First-principles data

1. CsCaBrCl2 in P4/mmm, #123: PBE theoretical density 3.109 g/cm3, mean nearest-neighbour distance 2.990 Å, average distance from Br to its 2 nearest neighbors 2.902 Å, average distance from Cl to its 2 nearest neighbors 2.729 Å
2. epsilon-TiH2 in I4/mmm: PET-MAD-S 1.6 (machine-learned potential) (remark: doubtful: it relaxed to a cell whose proportions differ from the given one's by over 8%) volume per atom 7.2 Å³ per atom [lab value: volume 7.25 Å³/atom (diffraction)]
3. Cs2O in R-3m, (11-20) surface, 6.4 Å film: LDA CBM depth below vacuum 1.10 eV [lab value: Cs2O (R-3m): electron affinity 0.6 eV]
4. CaMgC2N4 in C2/m, #12: PBEsol ε_s 8.5
5. GeSi5 in P3m1, #156: PBE a-axis length 3.904 Å, c-axis lattice parameter 19.11 Å
6. In2Ga3AlAs5P in P1, #1: PET-MAD-S 1.6+D3(BJ) (machine-learned potential) formation energy per atom -0.44 eV per atom
7. GeSi7 in P-42m, #111, substitutional arsenic on the germanium site, -2.25% (001) epitaxial strain, dopant fraction 1/4: PBE calculated ε(lowest unoccupied) − ε(highest occupied) 0.000 eV
8. PtCrSb2, (10-10)-oriented film, approximately 7 Å thick: PBEsol net spin moment 0.80 Bohr magnetons per atom
9. Mg2ZnSi3N6(010) in Cm, #8, 13.8 Å thick: r2SCAN E_surf 1.08 J m-2
10. HfTiSi2(100) in Pmn21, #31, 3.7 Å thick: PBEsol mean nearest-neighbour distance 2.510 Å, separation of the film's two opposite outermost atomic planes 2.135 Å, minimum atomic pair distance r_min 2.413 Å
11. Janus SnSSe, 2D sheet, 3-layer: PBE+D3 (remark: doubtful) CBM depth below vacuum 5.56 eV
12. NbMo(010) in Cmmm, #65, 9.1 Å thick: PBEsol density of electronic states g(E) within roughly 0.2 eV on either side of the Fermi level 0.902 states/eV per atom
13. Cu in Fm-3m, #225: PBEsol volume per atom 11.3 Å³ per atom [lab value: volume 11.79 Å³/atom (293 K, diffraction)]
14. HfTiSi4 in F222, #22: PBEsol density of electronic states g(E) within roughly 0.4 eV on either side of the Fermi level 0.337 states/eV per atom
15. TiVGe2Si2(110) in F222, #22, 8.4 Å thick: PBE mean nearest-neighbour distance 2.507 Å, separation of the film's two opposite outermost atomic planes 7.644 Å, minimum atomic pair distance r_min 2.418 Å
16. TaNb3CN3 in P4mm, #99, substitutional titanium on the tantalum site, 1 in every 4 substituted: PET-OMat-S (machine-learned potential) energy of substitution -1.23 eV
17. Hg3S2Se in I-4m2, (100) surface, 6.3 Å film: PBE ionisation energy 5.35 eV
18. HfZr2TiO8 in Pm, #6, neutral vacant zirconium site (site 1 of 2), 24-atom supercell, referenced to the pure elements: r2SCAN (remark: doubtful: it includes the strain energy of another functional's geometry) E_f 15.09 eV
19. In8P3NAs4 in R3m, #160: PBE (remark: doubtful: it includes the strain energy of another functional's geometry) In2PAs–In2NAs mixing energy (R3m endmembers as reference) 16.12 meV per atom
20. Sr2AuC in Cmcm, (001) surface, 10.0 Å film: PBEsol mean nearest-neighbour distance 2.659 Å, separation of the film's two opposite outermost atomic planes 7.669 Å, minimum atomic pair distance r_min 2.476 Å
21. KHgSb in P-6m2, #187, substitutional silver on the mercury site, 1 in every 8 substituted: PET-OMat-S (machine-learned potential) energy of substitution 0.18 eV
22. SnGe7 in Pmm2, #25, substitutional bismuth on the tin site, 1 in every 4 substituted: LDA a-axis length 4.072 Å, unit cell dimension b 13.29 Å, c-axis lattice parameter 7.072 Å, average nearest-neighbor distance at the 4-coordinate dopant site 2.694 Å, volumetric strain based on volume per atom 1.239 %
23. Mo3Se5Te in Cm, #8, 2D sheet, 1 ML: optB86b-vdW (remark: doubtful) ionisation energy 5.27 eV
24. Y2BNBr2, sheet: PBE a-axis length 3.807 Å, unit cell dimension b 7.159 Å, geometric thickness (center to center of the outermost atoms) 6.672 Å